First-principles data

Within PBE, monoclinic In2Al2BP5 (010) (Cm) (7.7 Å film) is found to have a calculated direct band gap of 1.310 eV.

trigonal AlGaInP3 (11-20) (P3m1) (4.0 Å film) was studied in PBE0@PBE, where its calculated direct band gap equals 3.482 eV.

orthorhombic SiGe (001) (Pmma) (16.8 Å film, hydrogen-capped) was studied in PBEsol, where its calculated direct band gap equals 0.744 eV.

The (100) surface of GaAl4P5 (I-4m2) (5.8 Å film) was studied in revPBE+D3(BJ), where its calculated direct band gap equals 0.620 eV.

cubic GaP was studied in HSE06, where its calculated direct band gap equals 2.873 eV. Measurements on it find a smallest direct gap of 2.9 eV (0 K).

monoclinic HgCd2Mg2TeSe4 (100) (C2) (14.5 Å film) was studied in HSE06@PBE (remark: doubtful: the cells may differ in a second way, such as a distortion that only some of them made, so their differences needn't come from the stated change), where its calculated direct band gap equals 1.880 eV.

A freestanding sheet of monoclinic BiSbTe3 (P2/m) (1 layer) was studied in HSE06@PBE, where its calculated direct band gap equals 1.401 eV.

Within HSE03, cubic ZrOSe (001) (P213) (5.8 Å film) is found to have a calculated direct band gap of 2.548 eV.

Within TPSS, hexagonal SnNaP (11-20) (P63mc) (5.9 Å film) is found to have a calculated direct band gap of 1.173 eV.

Within HSE06, a freestanding sheet of monoclinic Bi3SbSeTe5 (Cm) (2 layers) is found to have a calculated direct band gap of 0.807 eV.

A freestanding sheet of monoclinic BiSbSe3 (C2/m) (1 layer) was studied in HSE06, where its calculated direct band gap equals 1.653 eV.

tetragonal MoCaO4 (I41/a) was studied in HSE06, where its calculated direct band gap equals 4.862 eV. Measurements on MoCaO4 (I41/a) find a band gap of 4.76 eV (single crystal, optical absorption edge).

rhombohedral ZnGeN2 (11-20) (R3m) (6.4 Å film) was studied in LDA, where its calculated direct band gap equals 0.755 eV. When bulk ZnGeN2 (beta-NaFeO2-type orthorhombic, Pna21) is measured, the band gap is 3.4 eV (powder, UV-vis diffuse reflectance).

Within PBEsol, the (11-20) surface of BeCdZnSe3 (P3m1) (7.9 Å film) is found to have a calculated direct band gap of 1.967 eV.

Within r²SCAN, the (11-20) surface of Mg3ZnO4 (R-3m) (4.5 Å film) is found to have a calculated direct band gap of 1.172 eV.

Within PBE, monoclinic HfO2 (010) (P21/c) (5.2 Å film) is found to have a calculated direct band gap of 1.885 eV. Measurements on bulk HfO2 (monoclinic, P21/c) find a smallest direct gap of 5.61 eV (powder, 300 K, diffuse reflectance).

Within LDA+U, the (11-20) surface of delafossite CuInO2 (R-3m) (8.4 Å film) is found to have a calculated direct band gap of 0.371 eV.

hexagonal SnSiC2 (P63mc) was studied in PBE, where its calculated direct band gap equals 2.075 eV.

A sheet of B4N3P (R-3m) (3 layers) was studied in GLLB-SC, where its calculated direct band gap equals 5.062 eV.

marcasite FeS2 (010) (Pnnm) (13.5 Å film) was studied in HSE06 (remark: doubtful), where its calculated direct band gap equals 1.794 eV.

Within LDA, the (100) surface of GeSiO4 (Cmmm) (9.2 Å film) is found to have a calculated direct band gap of 2.254 eV.

PbSnO2 (P4/nmm) was studied in revPBE+D3(BJ), where its calculated direct band gap equals 1.865 eV.

Within PBEsol, orthorhombic Al2InP3 (010) (Imm2) (11.9 Å film) is found to have a calculated direct band gap of 1.666 eV.

Within HSE06@PBE, orthorhombic SnSe (Pnma) is found to have a calculated direct band gap of 1.116 eV. Measurements on it find a smallest direct gap of 1.2 eV (orthorhombic, 300 K).

Within PBEsol, rhombohedral AlInSb2 (11-20) (R3m) (9.0 Å film) is found to have a calculated direct band gap of 1.012 eV.

trigonal HgCdSTe (11-20) (P3m1) (8.7 Å film) was studied in HSE06, where its calculated direct band gap equals 1.841 eV.

rhombohedral HgZnSeTe (11-20) (R3m) (4.3 Å film) was studied in HSE06, where its calculated direct band gap equals 2.585 eV.

tetragonal ZnCdTe2 (I-42d) was studied in HSE06, where its calculated direct band gap equals 1.877 eV.

rhombohedral CsSbF6 (11-20) (R-3) (4.1 Å film) was studied in HSE06@PBE, where its calculated direct band gap equals 7.747 eV.

trigonal ZnCd2Te3 (11-20) (P3m1) (9.0 Å film) was studied in GLLB-SC, where its calculated direct band gap equals 2.679 eV.

Within LDA, a sheet of PbBrI (R3m) (1 layer) is found to have a calculated direct band gap of 3.053 eV.

Within WC, orthorhombic BiZn (010) (Pbca) (4.1 Å film) is found to have a calculated direct band gap of 1.179 eV.